## rock-salt ZrC
DFT (PBE) results
remark: without LO-TO splitting
highest optical phonon frequency at Γ: 420 cm^-1
lab value: zone-centre TO phonon 13 THz (zone-centre optical mode, TO and LO not distinguished)

## LaLuO3 (space group P3m1), uniaxial strain ε = -0.8% along [0001]
DFT (PBE) results
remark: without LO-TO splitting
highest optical phonon frequency at Γ: 515 cm^-1

## InGaAlSb3 (space group P3m1)
MACE-MPA-0+D3(BJ) (machine-learned potential) results
remark: without LO-TO splitting
highest optical phonon frequency at Γ: 300 cm^-1

## 1T-TiSe2 (space group P-3m1)
DFT-LDA results
remark: without LO-TO splitting
highest optical phonon frequency at Γ: 315 cm^-1

## rock-salt ScS (space group Fm-3m), +1.5% biaxial strain in the (110) plane, other dimensions held
r2SCAN meta-GGA results
remark: without LO-TO splitting
highest optical phonon frequency at Γ: 302 cm^-1

## rock-salt ScN, strained +0.75% in shear between [001] and [110]
PET-OMAD-S (machine-learned potential) results
remark: without LO-TO splitting
highest optical phonon frequency at Γ: 343 cm^-1
lab value: ScN (Fm-3m): highest zone-centre phonon 340.7 cm⁻¹ (film, spectroscopic ellipsometry)

## NaCl (space group P6_3mc), in the AgCl lattice
DFT (PBE) results
remark: without LO-TO splitting
highest optical phonon frequency at Γ: 228 cm^-1
lab value: NaCl (Fm-3m): highest zone-centre phonon 164 cm⁻¹ (film, far-infrared transmission)

## In3ScAl2N6 (space group P31m), uniaxial strain ε = -2.4% along [11-20]
DFT (PBE) results
remark: without LO-TO splitting
highest optical phonon frequency at Γ: 668 cm^-1

## Na2TlAlCl6 (space group P4/mmm)
PET-MAD-S 1.6 (machine-learned potential) results
remark: without LO-TO splitting
highest optical phonon frequency at Γ: 586 cm^-1

## CaPb3 (space group Pm-3m)
DFT (PBEsol) results
remark: without LO-TO splitting
highest optical phonon frequency at Γ: 154 cm^-1

## CSi5 (space group P31m)
PET-OMat-S (machine-learned potential) results
remark: without LO-TO splitting
highest optical phonon frequency at Γ: 692 cm^-1

## In2AlSbAs2 (space group I-4m2), -3% biaxial strain in the (001) plane
PET-OMat-S (machine-learned potential) results
remark: without LO-TO splitting
highest optical phonon frequency at Γ: 335 cm^-1